First-principles data

With DFT (PBE), we obtain for Sc$_{3}$Zr [Pm$\bar{3}$m] an average volume per atom of 23.9 A^3/atom.
With r2SCAN+rVV10, we obtain for LiGaTc$_{2}$O$_{6}$ [R3] an average volume per atom of 10.2 A^3/atom.
Calculations on lithium monophosphide [Pna2$_{1}$] with r2SCAN meta-GGA yield an average volume per atom of 18.9 A^3/atom. Experiment gives LiP (P21/c) a volume of 15.58 Å³/atom (diffraction).
With r2SCAN meta-GGA, we obtain for MnRuOsSb [F-43m] an average volume per atom of 15.1 A^3/atom.
Calculations on Li$_{3}$VS$_{4}$ [I$\bar{4}$2m] with r2SCAN meta-GGA yield an average volume per atom of 20.6 A^3/atom.
With DFT (PBE), we obtain for Ba2Pt2Ge [Fdd2] an average volume per atom of 26.5 A^3/atom.
With r2SCAN meta-GGA, we obtain for Li4InSbO6 [C2] an average volume per atom of 10.0 A^3/atom.
With r2SCAN+U, we obtain for Li4NiFe3O8 [Cm] an average volume per atom of 10.8 A^3/atom.
With r2SCAN+rVV10, we obtain for Na$_{2}$FeF$_{4}$ [Cmmm] an average volume per atom of 13.7 A^3/atom.
Calculations on Ta$_{3}$Nb$_{2}$B$_{6}$ [Amm2] with DFT (PBE) yield an average volume per atom of 10.8 A^3/atom.
Calculations on LaScGe [Pnma] with r2SCAN meta-GGA yield an average volume per atom of 25.9 A^3/atom.
Calculations on Cs$_{2}$LiCu$_{3}$F$_{12}$ [R$\bar{3}$m] with r2SCAN meta-GGA yield an average volume per atom of 14.4 A^3/atom.
With r2SCAN meta-GGA, we obtain for NaLiSe [P4/nmm] an average volume per atom of 19.9 A^3/atom.
Calculations on CsBiS$_{2}$ [C2/c] with r2SCAN+rVV10 yield an average volume per atom of 36.4 A^3/atom.
Calculations on antimony trioxide [Cmc2$_{1}$] with DFT (PBE) yield an average volume per atom of 20.9 A^3/atom. As measured, Sb2O3 (Fd-3m) has a volume of 17.17 Å³/atom (diffraction).
With r2SCANh, we obtain for Cu2NiF6 [P21/c] an average volume per atom of 11.2 A^3/atom.